Calculated properties

yttrium scandium nitride YSc2N3 (P-3m1, #164), O on the N site (ON) (next to 3 Sc and 3 Y), 1 in every 12 substituted by GGA-PBEsol -> length of lattice vector a 3.250 Å, c lattice constant 7.960 Å, doped-site bond distance d_avg, averaged over the 6 nearest neighbours 2.345 Å, per-atom volume change ΔV/V0 -0.545 %
ScSi2NbO8 (I-4m2, #119), In on the Si site (InSi) (site 2 of 2), 1 in every 6 substituted by r²SCAN -> calculated maximum gap around the Fermi energy 3.043 eV, calculated HOMO-LUMO gap 0.000 eV
ordered Al0.75Ga0.25Sb0.25As0.75 (R3m, #160) by MACE-MPA-0+D3(BJ) (machine-learned potential) -> Voigt–Reuss–Hill shear modulus 31.24 GPa, E_VRH 82.33 GPa, max. Γ phonon freq. (computed cell) 336.8 cm^-1, alloy formation enthalpy from the P-43m parent compounds Al4SbAs3 and Ga4SbAs3 -2.693 meV per atom, Poisson's ratio (Voigt–Reuss–Hill average) 0.318, calculated Vickers hardness (empirical relation) 4.717 GPa
(001) rocksalt MgS surface, 10.4 Å thick layer by HSE06@PBE -> electron affinity 2.23 eV
zinc oxide ZnO (F-43m, #216), neutral Zn vacancy (VZn), 32-atom simulation cell by r²SCAN (remark: doubtful: the moment doesn't fit the electron count, so bands are partly filled on this k-mesh) -> net μ_spin per cell 1.807 Bohr magnetons, maximum site-projected spin moment 0.217 Bohr magnetons
rubidium platinum iodide Rb2PtI6 (Fm-3m, #225) by HSE06@PBE -> calculated band gap Eg 0.99 eV; vs observed: band gap = 1.33 eV (powder)
Ca3Hg3AsP2 (P-62m, #189) by GGA-PBE (remark: doubtful: the cell and its end members may not have kept one structure) -> alloy formation enthalpy from the P-62m parent compounds CaHgP and CaHgAs 1.449 meV per atom
Cu, (001) film, about 11 Å thick, with Co for the outermost Cu by GGA-PBE -> N(E) within ~0.2 eV of EF 0.917 states/eV per atom, spin polarization ratio near the Fermi energy -65.42 %, maximum site-projected spin moment 1.873 Bohr magnetons
(11-20) ordered Ta0.5Nb0.5C surface (R-3m, #166), 4.7 Å thick layer by DFT-LDA -> average nearest-neighbor distance 2.149 Å, z_max − z_min of the slab's atomic positions 3.124 Å, minimum atomic pair distance r_min 2.096 Å
2H-SnS2 (P-3m1, #164) by DFT-LDA -> mh* (harmonic average over directions) 0.610 mₑ
ScInAlN3 (P3m1), (11-20) surface, 9.4 Å film by GGA-PBEsol -> average nearest-neighbor distance 2.052 Å, z_max − z_min of the slab's atomic positions 8.059 Å, minimum atomic pair distance r_min 1.889 Å
IrPtO4 (P-3m1), Cl substituting for O (next to 3 Pt), under -1.6% of biaxial strain in the (0001) plane, 25% Cl by DFT-LDA -> N(E) within ~0.4 eV of EF 0.806 states/eV per atom